Computed values

Sc4TiMnNi6 (P-3m1) by DFT (r2SCAN) => DOS near E_F (about ±0.4 eV) 0.764 states/eV per atom, spin polarization ratio near the Fermi energy -5.42 %, largest local magnetic moment (spin contribution) 3.531 μB
TiPdGe (Pnma) by LAK (remark: doubtful: the average over energy may be far from the value at the Fermi level itself, and can even change the other way) => DOS near E_F (about ±0.4 eV) 0.394 states/eV per atom
CuAl2O4 (Fd-3m) by MVS => DOS near E_F (about ±0.4 eV) 0.420 states/eV per atom, spin polarization ratio near the Fermi energy -99.37 %, largest local magnetic moment (spin contribution) 0.673 μB
InYTe2 (P4/mmm) by DFT (r2SCAN) => DOS near E_F (about ±0.4 eV) 0.276 states/eV per atom
HfNbSe4 (P-3m1) by TASK => DOS near E_F (about ±0.4 eV) 0.317 states/eV per atom
Sc6CuTeSe (P-6) by DFT (LDA) => DOS near E_F (about ±0.4 eV) 1.168 states/eV per atom
In4SiS3 (Fmmm) by hybrid DFT (HSE06) => DOS near E_F (about ±0.4 eV) 0.215 states/eV per atom
ScBi3Ru2O9 (C2/m), at 10 GPa by DFT-PBEsol => DOS near E_F (about ±0.4 eV) 0.471 states/eV per atom, spin polarization ratio near the Fermi energy -20.03 %, largest local magnetic moment (spin contribution) 0.484 μB
SrRuFeO6 (P-31m) by revTPSS (remark: not the ground state) => DOS near E_F (about ±0.4 eV) 0.415 states/eV per atom, spin polarization ratio near the Fermi energy -23.32 %, largest local magnetic moment (spin contribution) 2.224 μB
Mn6S3SeTe2 (Cm), in the Zn6S3SeTe2 lattice by DFT (r2SCAN) (remark: doubtful: the cells may differ in a second way, such as a distortion that only some of them made, so their differences needn't come from the stated change) => DOS near E_F (about ±0.4 eV) 0.331 states/eV per atom, spin polarization ratio near the Fermi energy 27.66 %, largest local magnetic moment (spin contribution) 4.384 μB
Pd3PtCu4 (P4/mmm), P4/mmm-ordered, unlike-pair fraction 33% by hybrid DFT (HSE06) => DOS near E_F (about ±0.4 eV) 0.537 states/eV per atom
Ni8As2P (C2/m), +1.6% biaxial strain in the (001) plane by DFT (LDA) => DOS near E_F (about ±0.4 eV) 0.583 states/eV per atom
MoVPt2Te8 (P2) by r2SCAN+rVV10 (remark: doubtful) => DOS near E_F (about ±0.4 eV) 0.332 states/eV per atom, spin polarization ratio near the Fermi energy -6.21 %, largest local magnetic moment (spin contribution) 1.759 μB
Hf2MnPt9 (P4/mmm), spin-unpolarized by AM05 => DOS near E_F (about ±0.4 eV) 1.065 states/eV per atom
Ta4MoSi3 (I4/mcm) by mBEEF => DOS near E_F (about ±0.4 eV) 0.536 states/eV per atom
YRuO3 (Pnma) by DFT-PBEsol => DOS near E_F (about ±0.4 eV) 0.579 states/eV per atom, spin polarization ratio near the Fermi energy -30.25 %, largest local magnetic moment (spin contribution) 0.687 μB; vs experimental value: ordered moment = 0.33 μB (for Ru, 1.7 K, neutron powder diffraction)